DFT results

r2SCAN-D4//ωB97X-D3(BJ) predicts that gaseous HfCpBr3 (name: tribromo(cyclopentadienyl)hafnium) (remark: not checked against measurements) has an IE_v of 9.03 eV, an adiabatic ionisation potential (AIP) of 8.88 eV, an electron affinity at the fixed neutral geometry of 0.58 eV, an adiabatic electron affinity of 0.94 eV and a vertical detachment energy (VDE) of the anion of 1.28 eV. PBEsol on rescaled r2SCAN geometries predicts that interstitial C paired with interstitial O in copper (Fm$\bar{3}$m, #225) (108-site supercell, 4.34 Å apart, sharing no host neighbours, C beside 6 Cu, O beside 6 Cu) (remark: not checked against measurements; may not be converged with the k-mesh) has a binding energy of the complex (positive if association is favoured) of 0.013 eV. r2SCAN gives an extra Al atom in amorphous Ir45Ta55 (relaxed from the largest voids, mean over sites) (remark: a learned potential made the glass) a q$_{Bader}$(Al) at the lowest-barrier saddle point of 1.58 e, a Bader atomic volume of Al at the saddle point of the lowest-barrier jump of 7.1 Å³, a magnetic moment of Al at the saddle point of the lowest-barrier hop of 0.0 Bohr magnetons and a d$_{min}$(Al–X), X = any atom, at the lowest-energy-barrier saddle point of 2.37 Å. rev-vdW-DF2 predicts that interstitial Ti inside the layer in free-standing monolayer InSe (remark: the same atoms are lower as another defect; such values missed their lab check) has a trap level E$_{t}$ − E$_{v}$ (0/+) of 0.35 eV, a trap depth E$_{c}$ − E$_{t}$ (0/+) of 1.11 eV, a Fermi-level position of the +1/0 charge-state transition, with the vacuum level as zero of -5.81 eV, a trap level E$_{t}$ − E$_{v}$ (−/0) of 1.69 eV, a trap depth E$_{c}$ − E$_{t}$ (−/0) of -0.22 eV and a Fermi-level position of the 0/-1 charge-state transition, with the vacuum level as zero of -4.47 eV. CCSD(T)//PBE0-D3(BJ) predicts that the gas-phase reaction NbF → Nb + F (remark: not checked against measurements; spin-orbit coupling is treated only roughly) has a bond dissociation enthalpy at 298 K of 563.6 kJ mol⁻¹. ωB97M-V//ωB97X-D3(BJ) predicts that the gas-phase dissociation YCl2(NEtMe)⁻ → YCl(NEtMe)⁻ + Cl (remark: not checked against measurements) has a dissociation energy at 0 K of 5.33 eV. r2SCAN+rVV10 on rescaled rev-vdW-DF2 geometries gives the Al-terminated θ-CuAl$_{2}$(001) surface with one Al atom at 2.3 Å depth replaced by N (N relaxes off the site) (remark: the same calculation in rev-vdW-DF2 missed its lab check on pure metals; metastable, as a structure with a displaced host atom lies lower; reference state: metastable, as a structure with a displaced host atom lies lower) a seg. energy (ref. like site at depth 4.7 Å, negative favors this site) of 0.06 eV. transition-state theory on rev-vdW-DF2//r2SCAN+rVV10 predicts that the reaction Hf(MeCp)2Me(OMe) → Hf(MeCp)2(OMe)* + Me* (Hf(MeCp)2Me(OMe) = methoxo(methyl)bis(methylcyclopentadienyl)hafnium) at a full inhibitor layer of pyridine (bound by pyridine → C5H4N* + ½ H2; 4.7 per nm²) on clean (110) surface of tungsten (1.48 nm² cell, gas at 10 Pa) (remark: not checked against measurements; from a constrained structure, not a true saddle; with estimated vibrations) has a log10 of the rate constant from the adsorbed state in s⁻¹ at 250 °C of -34.8. r2SCAN on HSE06 geometries gives a B-on-Si substitution (B$_{\mathrm{Si}}$) in hafnon (hafnium silicate) (charge +1, spin 1, about C2v symmetry, nucleus: Hf with 8 O at 2.11 to 2.28 Å, 3.99 Å from the atom with the most spin) (remark: a lower, rearranged state exists) a ∫(ρ↑ − ρ↓) dV over the atom's Voronoi cell of 0.003 electrons. r2SCAN gives Hf on Al's site in alpha-Al2O3 (R-3c) (net spin 1 μB at charge 0 and 0 μB at charge -1) (remark: one vibration describes it poorly; from an extrapolated curve; such values missed their lab check) a dimensionless Huang–Rhys coupling constant S for the defect relaxing in charge state -1 from its charge 0 geometry of 33. PBEsol on HSE06 geometries predicts that Ge on Si's site next to a vacancy of O in alpha-quartz SiO2 (P3221) (charge -1, spin 1/2, about C1 symmetry, nucleus: Si with 4 O at 1.57 to 1.63 Å, 3.27 Å from the atom with the most spin) (remark: a lower, rearranged state exists) has a ∫(ρ↑ − ρ↓) dV over the atom's Voronoi cell of 0.012 electrons. r2SCAN on r2SCAN+rVV10 geometries predicts that a surface Ru atom (bonded to H and 12 Ru; 2.1 Å below the adsorbate-free surface's top heavy atom; one of 3 alike) beside adsorbed atomic S on Ru(0001) surface with a monolayer of hydrogen adsorbed at fcc hollow sites (coverage 0.99 per nm²) has a ground-state q$_{Bader}$(Ru) of 0.04 e and a final-state partial charge on Ru from Bader analysis, including the charge of the core hole of -0.26 e. LAK predicts that interstitial oxygen in a monoclinic HfO$_{2}$(010) stack between TiN(001) electrodes, enriched by 3.7 O per nm² (1.7 Å from the electrode's outer plane at interface 1, 9.4×10¹³ per cm²) (remark: one site in one model) has a number of electrons donated to the metal gate by the defect, Bader partitioning of -1.03 and a Bader partial charge of O of -1.22 e. r2SCAN+rVV10//rev-vdW-DF2 gives the decomposition of adsorbed SiHOC(CH$_{3}$)(CHC(CH$_{3}$)(O)) to adsorbed acetylacetonate and adsorbed SiH on the silicon-terminated (011) surface of PtSi (indexed with b < a < c) (acac: acetylacetonate) (remark: not checked against measurements) a ΔE of reaction with adsorbates at infinite separation of 0.75 eV. DD-r2SCAN gives a Hf-on-Y substitution (Hf$_{\mathrm{Y}}$) in cubic yttrium oxide (Ia$\bar{3}$, #206) (in its lowest form at each charge) (remark: its two charges lie on unlike sites or axes; not checked against measurements) a trap level E$_{t}$ − E$_{v}$ (−/0) of 6.37 eV, a linear pressure coefficient of ε(0/-1) − E$_{VBM}$ of 26 meV/GPa and a d(E$_{C}$ − E$_{T}$)/dp, 0/-1 level of 3 meV/GPa. RPBE on r2SCAN geometries predicts that a single interstitial Cu atom in a-Ta$_{75}$Si$_{25}$ (relaxed from the largest voids, mean over sites) (remark: not checked against measurements; a learned potential made the glass) has a solution energy with bulk copper as the reference state of 0.80 eV. RPBE predicts that CsCl-type LiPd has a lattice parameter a of 3.036 Å. As measured, it has a = 2.977 Å (diffraction). PBEsol predicts that a Nb-on-Sn substitution (Nb$_{\mathrm{Sn}}$) in tetragonal rutile tin dioxide (charge +1) has an on-site force constant of Nb along the softest direction of 17.3 eV/Å², an on-site force constant of Nb along the intermediate principal axis of 22.7 eV/Å² and an on-site IFC of Nb (stiffest axis) of 30.6 eV/Å². transition-state theory on rev-vdW-DF2//r2SCAN+rVV10 predicts that the reaction O-H* + Hf(NMe2)4 → O-Hf(NMe2)3* + HNMe2 (Hf(NMe2)4 = tetrakis(dimethylamido)hafnium) at a full inhibitor layer of acetylacetone (enol) (bound by Hacac + OH* → C5H7O2* + H2O; 3.3 per nm²), less one molecule per cell, on amorphous HfO$_{2}$ with 6.7 OH per 100 Å² of surface (1.19 nm² cell, gas at 10 Pa) (remark: not checked against measurements; a surface atom is drawn up, over an unknown barrier; an unconfirmed saddle; one patch of a glass that a learned potential made; with estimated vibrations) has a log₁₀ of the net reaction rate per surface site (s⁻¹) at 150 °C, side reactions ignored of -16.2, a log₁₀ of the net reaction rate per surface site (s⁻¹) at 250 °C, side reactions ignored of -14.4 and a log₁₀ of the net reaction rate per surface site (s⁻¹) at 350 °C, side reactions ignored of -13.1. transition-state theory with Eckart tunneling on ωB97M-V//ωB97X-D3(BJ) predicts that the gas-phase reaction RuO4 + Si(OH)2(OSiH3)2 → RuO3(OSi(OH)(OSiH3)2)(OH) (second reactant: a molecular model of a geminal silanol; surface modeled: silica) (remark: not checked against measurements) has a log10 of the bimolecular rate constant in cm³/(molecule·s) at 100 °C (high-pressure limit) of -31.5, a log10 of the bimolecular rate constant in cm³/(molecule·s) at 200 °C (high-pressure limit) of -28.0, a log10 of the bimolecular rate constant in cm³/(molecule·s) at 300 °C (high-pressure limit) of -25.8 and a log10 of the bimolecular rate constant in cm³/(molecule·s) at 400 °C (high-pressure limit) of -24.2. PBE0-D3(BJ)//ωB97X-D3(BJ) gives the homogeneous gas-phase protolytic reaction between CuI and CH$_{3}$OH producing Cu(CH$_{3}$O) and HI (remark: the same calculation in ωB97M-V missed its lab check on transition metals' reaction enthalpies) a heat of reaction ΔH at 298 K of 176.4 kJ mol⁻¹. r2SCAN+rVV10 gives yttrium and germanium co-doped monoclinic HfO$_{2}$ (P21/c) on 12.5% and 6.25% of cation sites respectively, with 3.12% of O sites vacant for charge compensation (stress-free, one quasi-random Hf26Y4Ge2O62 cell) (remark: not checked against measurements) a relative energy (polar Pca2_1 phase = 0) of -20.3 meV per formula unit. LAK on r2SCAN geometries predicts that an O atom (bonded to 3 In and 1 Ga; 3.31 Å from the defect) at an O vacancy (charge 0; the missing O was bonded to 2 In and 2 Zn; nearest metals In at 1.8 Å, Zn at 2.0 Å, Zn at 2.1 Å, In at 2.4 Å and Zn at 3.2 Å) in amorphous mixed oxide of indium, gallium and zinc in the atomic proportions 3:1:1 (remark: such values missed their lab check; a learned potential made the glass) has a ¹⁷O NMR quadrupolar coupling parameter C_Q of -1.06 MHz. ωB97M(2)//PBE0-D3(BJ) gives the gas-phase reaction Ir(iPr-amd)(CO)2 + NH3 → Ir(NH2)(CO)2 + HiPr-amd (iPr-amd: N,N'-diisopropylacetamidinato) (remark: not checked against measurements; the saddle lies below the separated products; the barrier from the reactants' complex may be much higher) a ΔH‡ (298 K), one step, relative to separated reactants of 10.6 kJ mol⁻¹. HSE06 on r2SCAN geometries predicts that an O atom (neighbours Ga at 1.86 Å (which has 4 O), Ga at 1.89 Å (3 O), Ga at 1.90 Å (5 O); 2.91 Å from the defect) at an O vacancy holding one H (charge 0; as H on metal; the missing O was bonded to 3 Ga; nearest metals Ga at 1.7 Å, Ga at 1.8 Å, Ga at 1.9 Å, Ga at 3.3 Å and Ga at 3.3 Å) in glassy Ga$_{2}$O$_{3}$ (remark: not checked against measurements; a learned potential made the glass; this form is never the stable one in HSE06) has a ¹⁷O Fermi contact term of -51.1 MHz, a ¹⁷O HFC tensor principal value of least magnitude of -42.1 MHz, an intermediate-magnitude principal value of the ¹⁷O hyperfine tensor of -42.6 MHz and a principal ¹⁷O hyperfine coupling constant of largest magnitude of -68.6 MHz. ωB97M-V//PBE0-D3(BJ) gives the gas-phase reaction Hf(NH2)(NMe2)3 → Hf(NMe2)3 + NH2 (remark: not checked against measurements) a bond dissociation enthalpy at 298 K of 449.4 kJ mol⁻¹, a Gibbs energy change on reaction at 298 K and 1 bar of 407 kJ mol⁻¹, a Gibbs energy change on reaction at 500 K and 1 bar of 377 kJ mol⁻¹ and a Gibbs energy change on reaction at 700 K and 1 bar of 348 kJ mol⁻¹. LAK on r2SCAN geometries gives an O atom (bonded to 4 In; 3.95 Å from the defect) at an O vacancy (charge 0; the missing O was bonded to 2 In and 1 Ga; nearest metals In at 1.6 Å, In at 1.8 Å, Ga at 2.2 Å, Ga at 3.6 Å and Ga at 3.7 Å) in amorphous In-Ga oxide (In:Ga = 1:1) (remark: such values missed their lab check; a learned potential made the glass) a ¹⁷O NMR quadrupolar coupling parameter C_Q of 3.04 MHz. r2SCAN+rVV10 gives B2H6 adsorbed on Si(100)-(2×1), with one H on each dimer atom (coverage 0.85 per nm², intact) a net charge of the adsorbed species by Bader partitioning of -0.01 e and a vacuum-level change caused by the adsorbate of 0.01 eV. LAK on r2SCAN geometries predicts that an O atom (bonded to 3 In; 3.08 Å from the defect) at interstitial H (charge +1; as a hydroxyl; nearest metals In at 2.5 Å, In at 2.7 Å, In at 2.8 Å, Zn at 2.8 Å and In at 2.9 Å) in amorphous In-Ga-Zn oxide (In:Ga:Zn = 2:1:2) (remark: such values missed their lab check; a learned potential made the glass; includes a lasting rearrangement of the glass; the sign means little, as η is near 1) has a ¹⁷O NMR quadrupolar coupling parameter C_Q of 3.65 MHz. r2SCAN ΔSCF predicts that an O atom (of a hydroxyl; neighbours Ga at 1.95 Å (which has 4 O), Ga at 1.99 Å (5 O); H at 0.977 Å; 0.98 Å from the defect) at interstitial H (charge +1; as a hydroxyl; nearest metals Ga at 2.5 Å, Ga at 2.5 Å, Zn at 2.6 Å, Zn at 2.9 Å and Ga at 3.1 Å) in amorphous GaZnO_x (Ga/Zn = 5/1) (remark: a learned potential made the glass; without the cell's charged background, about 0.2 eV higher per unit of positive charge) has an oxygen 1s core-level binding energy minus its mean value in the film without defects of 1.72 eV. transition-state theory on HSE06-D3(BJ)//r2SCAN+rVV10 gives the reaction N-H* + WF6 → N-WF5* + HF at a full inhibitor layer of acetic acid (bound by AcOH + NH2* → C2H3O2* + NH3; 4.3 per nm²), less one molecule per cell, on amorphous Si3N4 with 4.3 NH2 and 4.3 NH per nm² (1.16 nm² cell, gas at 10 Pa) (remark: not checked against measurements; its edge-sharing tetrahedra may be unusually reactive; one patch of a glass that a learned potential made; the slab has a lower form; with estimated vibrations) a log₁₀ of the net reaction rate per surface site (s⁻¹) at 250 °C, side reactions ignored of -5.2, a log₁₀ of the net reaction rate per surface site (s⁻¹) at 400 °C, side reactions ignored of -4.1 and a log₁₀ of the net reaction rate per surface site (s⁻¹) at 550 °C, side reactions ignored of -3.4. HISS predicts that a regular Si-Si bond with added Cl near the SiO$_{2}$/Si(001) interface (model 2) (1.9 Å into the Si from interface 1) (remark: one site in one model; a metastable level in HSE06; the passivant doesn't stay bonded at the defect; a lower state of another sort isn't counted; the same calculation in HSE06 missed its lab check) has an ε(0/-1) − E$_{VBM}$, Si of 0.51 eV.